Calculations on the (100) facet of tetragonal PdRhAs [P4/nmm] (t_film = 7.7 Å) with r2SCAN+D3(BJ)-ATM yield a N(E) within ~0.2 eV of EF of 0.492 states/eV per atom.
Calculations on a cadmium atom occupying a mercury lattice site (4-fold site) in tetragonal Hg₁₉Rb₅ [I4/m] (substitution level 1/19) with r2SCAN meta-GGA yield a N(E) within ~0.4 eV of EF of 0.358 states/eV per atom.
Calculations on a nickel atom occupying a copper lattice site (3-fold site) in triclinic Cu₄Ba₃Sb₄ [P-1] (substitution level 1/12) with HSE06 hybrid DFT (remark: doubtful) yield an energy of substitution of 0.08 eV.
Calculations on Sc substituting for Zr in ZrGeSSe3 [Cmc21] (1 in 6) with r2SCAN+rVV10 yield an energy of substitution of 0.48 eV.
Calculations on a thin (110)-oriented layer of Ni₂PtFe₃ (approximately 7 Å thick, indexed in the unit cell of the ordered structure) with r2SCAN meta-GGA yield a N(E) within ~0.2 eV of EF of 0.788 states/eV per atom, a spin polarisation near the Fermi level of -65.15 % and a max. atomic spin moment ms of 3.332 μ_B.
Calculations on neutral antisite arsenic on the gallium sublattice (next to 3 As and 1 Sb) in triclinic GaInAsSb [P1] (pure-element reservoirs, 32-atom supercell) with r2SCAN meta-GGA yield an E_form of 1.66 eV.
With r2SCAN+rVV10, we obtain for a silicon atom occupying a boron lattice site (site 4 of 5) in monoclinic In₂B₅N₇ [Cm] (substitution level 1/15) (remark: doubtful) an energy of substitution of 0.25 eV.
With HISS, we obtain for rhombohedral Hf₆C₅ [R-3m] a N(E) within ~0.4 eV of EF of 0.352 states/eV per atom.
Calculations on the (0001) facet of rhombohedral GaRh₂Sc₄ [R-3m] (t_film = 7.3 Å) with DFT-LDA yield a N(E) within ~0.2 eV of EF of 0.602 states/eV per atom.
Calculations on a neutral Ca vacancy in Ca2CoNi3P4 [P-4m2] (40-atom cell) with HSE06 hybrid DFT (remark: doubtful) yield a total spin moment ms of the cell of 11.44 μ_B.
With DFT (PBEsol), we obtain for a fluorine atom occupying an oxygen lattice site in cubic CmO₂ [Fm-3m] (substitution level 1/16) (remark: doubtful) a N(E) within ~0.4 eV of EF of 0.613 states/eV per atom and a spin polarisation near the Fermi level of 100 %.
With HSEsol, we obtain for Te substituting for P (site 2 of 3) in La2Pd3AuP4 [C222] (1 in 12) a N(E) within ~0.4 eV of EF of 0.294 states/eV per atom.
Calculations on the (100) facet of monoclinic Ga₂Cu₄Au₅ [C2/m] (t_film = 12.8 Å) with HSE06 hybrid DFT (remark: doubtful: it includes the strain energy of another functional's geometry) yield a specific surface energy of 1.14 J m-2.
With mBEEF, we obtain for the (100) facet of tetragonal SnAgBaNaSe₄ [I-4] (t_film = 14.8 Å) a conduction band minimum below the vacuum level of 4.21 eV.
With DFT (PBEsol), we obtain for Al substituting for Ni in MnNiN2 [I-42d] (1 in 8) an energy of substitution of -2.06 eV.
Calculations on the (110) surface of AuAg5 [P4/mmm] (6.1 Å film) with TM yield an electron work function of 4.44 eV.
With DFT (PBEsol), we obtain for a gold atom occupying a nickel lattice site in tetragonal ZnNiPt₂ [P4/mmm] (substitution level 1/8) a unit-cell parameter a of 3.900 Å, a unit-cell edge length c of 3.574 Å, an average bond length at the dopant site (12 nearest neighbors) of 2.739 Å and a relative change in mean atomic volume of 1.888 %.
With DFT (PBEsol), we obtain for a sodium atom occupying a zirconium lattice site in B1 ZrC (substitution level 1/16) a N(E) within ~0.4 eV of EF of 0.273 states/eV per atom.
With DFT (PBEsol), we obtain for Ba8Zn3HgAs2P6 [P1] a D_calc of 5.144 g/cc, an average nearest-neighbor distance ⟨dNN⟩ of 2.751 Å, a unit-cell parameter a of 8.660 Å, a unit-cell edge length b of 8.936 Å, a unit-cell edge length c of 8.998 Å and a Hg–neighbour distance averaged over the 4 closest atoms of 2.791 Å.
Calculations on the (100) facet of monoclinic NiPd₂ [C2/m] (t_film = 9.8 Å) with HSE06 hybrid DFT yield an electron work function of 4.53 eV.
With DFT (PBEsol), we obtain for tetragonal HgAgLiBr₄ [I-4] a directionally averaged hole effective mass (harmonic mean) of 0.764 m₀, a GH of 4.69 GPa, an aggregate Young's modulus Y (VRH) of 12.57 GPa, a C11 of 17.65 GPa, a C12 of 12.13 GPa and a C13 of 11.32 GPa.
With HSE06 hybrid DFT, we obtain for the (110) facet of orthorhombic Cu₆Ag [Immm] (t_film = 8.4 Å) (remark: doubtful: it includes the strain energy of another functional's geometry) a specific surface energy of 1.14 J m-2.
Experiment gives WS2 (R3m) an ionisation energy of 5.74 eV (film, 1 layer). Calculations on a nanosheet of 2H-WS₂ [P6₃/mmc] (3-layer stack) with HSE06@PBE yield an ionization potential (IP) of 5.38 eV.
With DFT (PBEsol), we obtain for the (100) surface of RuNbO4 [P-421m] (9.6 Å film) a N(E) within ~0.2 eV of EF of 0.401 states/eV per atom.